Formula; Space group; System; Functional; Remark; Result; measured
Fe2Sb2O7; C2/m; -; DFT (PBEsol); "not the ground state; doubtful"; "density 5.127 g/cm³; mean distance from the Sb site to its 4 nearest neighbours 1.953 Å"; -
trigonal elemental selenium; -; -0.75% biaxial strain in the (10-10) plane; HSE06+D3; -; volume 29.5 Å³ per atom; unstrained Se (P3121): volume = 26.10 Å³/atom (diffraction)
wurtzite beryllium selenide; -; +4.5% shear strain between [1-100] and [11-20]; HLE16; -; calculated smallest direct gap 4.501 eV; unstrained BeSe (zincblende, F-43m): smallest direct gap = 5.5 eV (direct gap at zone centre)
Al4NSb3; I-42m; -; DFT (PBEsol); -; lowest optical phonon at the zone centre (negative if imaginary) 75.33 cm⁻¹; -
GaAlPSb; I212121; -; hybrid DFT (HSE06); without LO-TO splitting; highest zone-center phonon 388 cm⁻¹; -
Fe4HfSi3; P4/mmm; -; r2SCAN-L; -; formation energy -0.36 eV per atom; -
Zr4NiSn; I422; on the lattice of Zr4NiGe; WC; -; density of states within about 0.2 eV of the Fermi level 1.124 states/eV per atom; -
VN2S6; R3; -; HISS; -; calculated band gap 0.00 eV; -
15R-zinc monosulfide; R3m; +4.5% biaxial strain in the (0001) plane; hybrid DFT (HSE06); doubtful: a label or description may not fit the structure that was computed; calculated smallest direct gap 3.003 eV; unstrained ZnS (sphalerite, F-43m): band gap = 3.6 eV (at Γ)
Y2VCu3; R-3m; on the lattice of Y2VIr3; DFT (LDA); -; calculated band gap 0.00 eV; -
Pd2CdZn6; P-62m; -; r2SCAN+SOC; -; formation energy -0.19 eV per atom; -
ZrHfN2; R-3m; -; DFT (PBEsol); -; "density of states within about 0.2 eV of the Fermi level 0.312 states/eV per atom; mean Fermi velocity 8.846 10⁵ m/s; Drude plasma energy (mean over directions) 8.227 eV; Drude plasma energy (in the basal plane) 8.479 eV; Drude plasma energy (along c) 7.698 eV; resistivity times mean free path, ρλ (mean over directions) 7.327 10⁻¹⁶ Ω m²"; -
CoPt3O6; Cmmm; -; DFT (r2SCAN); not the ground state; volume 11.1 Å³ per atom; -
LiNbO3-type MgTiO3; R3c; -; PET-OMat-S (machine-learned potential); -; "shear modulus (Hill average) 74.30 GPa; Young's modulus (Hill average) 191.6 GPa; elastic constant C11 292.1 GPa; elastic constant C12 112.3 GPa; elastic constant C13 83.46 GPa; elastic constant C33 236.6 GPa"; -
CaTlSbBr6; P312; -; DFT (r2SCAN); -; formation energy -1.41 eV per atom; -
InGa4AlSb6; P3m1; -3% uniaxial strain along [11-20]; HSEsol; -; calculated band gap 0.26 eV; -
V4SiC2S; P-6m2; on the lattice of Ti4SiC2S; hybrid DFT (HSE06); -; density of states within about 0.2 eV of the Fermi level 0.543 states/eV per atom; -
Ca6SnO8; Fm-3m; -; DFT (PBEsol); -; electron effective mass 0.41 electron masses; -
LiLuTe2; P3m1; -; hybrid DFT (HSE06); -; electron effective mass 0.54 electron masses; -
NaGaSTe; Cc; -; hybrid DFT (HSE06); doubtful; hole mass (harmonic mean over directions) 0.596 m_e; -
B2PSb; P-4m2; +3.38% shear strain between [110] and [001]; DFT (PBEsol); -; "lowest optical phonon at the zone centre (negative if imaginary) 203.2 cm⁻¹; mean lattice thermal conductivity at 300 K 177.7 W/(m K); lattice thermal conductivity across the c axis at 300 K 200.7 W/(m K); lattice thermal conductivity along the c axis at 300 K 131.6 W/(m K); mean lattice thermal conductivity at 300 K with a single isotope of each element 227.9 W/(m K)"; -
Ga2BP3; Imm2; -; PET-MAD-S 1.6 (machine-learned potential); -; bulk modulus 100 GPa; -
PtNiCu2; I-4m2; -; r2SCAN+rVV10; -; "density of states within about 0.2 eV of the Fermi level 1.041 states/eV per atom; Drude plasma energy (mean over directions) 4.003 eV; Drude plasma energy (in the basal plane) 4.177 eV; Drude plasma energy (along c) 3.630 eV; resistivity times mean free path, ρλ (mean over directions) 12.84 10⁻¹⁶ Ω m²; resistivity times mean free path, ρλ (in the basal plane) 12.70 10⁻¹⁶ Ω m²"; -
gamma′-TaCo3; -; -; EAM (force field); -; lowest optical phonon at the zone centre (negative if imaginary) 157.7 cm⁻¹; -
Y4Ti4Ga3Ge; I4mm; -; HSE03; doubtful; volume 21.7 Å³ per atom; -
Mg3NiPd2; P4/mmm; -; hybrid DFT (HSE06); -; calculated band gap 0.00 eV; -
Cs2TlPO4; Imm2; -; mTASK; -; electron effective mass 1.02 electron masses; -
Zr2P2O; C2/m; -1% biaxial strain in the (100) plane; DFT (r2SCAN); -; "longest distance from O to its first shell of neighbours 2.134 Å; strain normal to the (100) plane 0.656 %"; -
LiLaAg2; R-3m; -; DFT (r2SCAN); -; "density of states within about 0.2 eV of the Fermi level 0.677 states/eV per atom; mean Fermi velocity 4.463 10⁵ m/s"; -
Ti2Pt2NiCuAl2; P-4m2; -; MS-B86bl; -; calculated band gap 0.00 eV; -
YHfNO2; I212121; -; DFT (PBEsol); doubtful: two programs disagree under PBEsol; highest zone-centre vibration of the computed cell 840.8 cm⁻¹; -
KSnSb; R3m; -; SCAN; -; calculated smallest direct gap 0.424 eV; -